Computed values

According to r²SCAN+rVV10, Sr₂TaTiNi₂As₄ (No. 21) has a volume per atom of 20.2 Å³/atom.

At the DFT-PBEsol level, the (001) surface of Ti5MoMn6 (Immm) (18.7 Å film) shows an electronic density of states near the Fermi level (within about 0.2 eV) of 1.001 states/eV per atom, a spin polarization near the Fermi level of -7.33 % and a max. atomic spin moment m_s of 1.653 μ_B.

According to MACE-MPA-0 (machine-learned potential), Pd₂CuSn (No. 225) has a volume per atom of 15.8 Å³/atom.

According to hybrid DFT (HSE06), the (112̄0) facet of tin monotelluride (No. 194) (10.8 Å thick film) (remark: doubtful: it includes the strain energy of another functional's geometry) has a γ_surf of 0.29 J m⁻².

According to WC, NbWNi₂Ge₂ (No. 31) (remark: doubtful: it includes the strain energy of another functional's geometry) has an E_f of -0.30 eV atom⁻¹.

At the MACE-MPA-0 (machine-learned potential) level, diamond cubic elemental tin shows a volume per atom of 35.8 Å³/atom. Experiment gives Sn (Fd-3m) a volume of 34.19 Å³/atom (diffraction).

According to hybrid DFT (HSE06), the (0001) facet of MgCoO₃ (No. 148) (18.0 Å thick film) has an electron affinity of 8.19 eV.

At the BLYP level, a tungsten-on-scandium substitution in ScZrRuIr (No. 216) (1 out of 8) (remark: doubtful: it includes the strain energy of another functional's geometry) shows an energy of substitution of 3.29 eV.

At the hybrid DFT (HSE06) level, a silver-on-cadmium substitution (site 2 of 6) in ordered Cd₀.₇₅Zn₀.₂₅S₀.₇₅Te₀.₂₅ (No. 1) (1 out of 12) (remark: doubtful) shows an energy of substitution of 1.58 eV.

At the vdW-DF3-opt2 level, the (0001) facet of Ag₄CuS₂ (No. 166) (7.1 Å thick film) (remark: doubtful: it includes the strain energy of another functional's geometry) shows a γ_surf of 0.30 J m⁻².

According to DFT (LDA), Au4In (I4/m) has an electronic density of states near the Fermi level (within about 0.2 eV) of 0.304 states/eV per atom.

According to mBEEF, YHfP₂ (No. 166) has an electronic density of states near the Fermi level (within about 0.2 eV) of 0.344 states/eV per atom and a mean Fermi velocity ⟨v_F⟩ of 6.942 10⁵ m/s.

At the r²SCAN+rVV10 level, a phosphorus-on-sulfur substitution in ordered KLiS₀.₅Se₀.₅ (No. 99) (1 out of 4) (remark: doubtful: it includes the strain energy of another functional's geometry) shows an energy of substitution of 3.47 eV.

At the DFT (r2SCAN) level, a gallium-on-aluminum substitution in BaPd₂Al (No. 166) (1 out of 8) shows an electronic density of states near the Fermi level (within about 0.4 eV) of 0.434 states/eV per atom.

According to HSE12, the (0 1 0) facet of CsK₂Cl₃ (No. 71) (9.8 Å thick film) has an electron affinity of 0.84 eV.

At the OFR2 level, a neutral Nb vacancy in Ti3Nb2Al2 (R-3m) (28-atom cell) shows an electronic density of states near the Fermi level (within about 0.4 eV) of 1.018 states/eV per atom.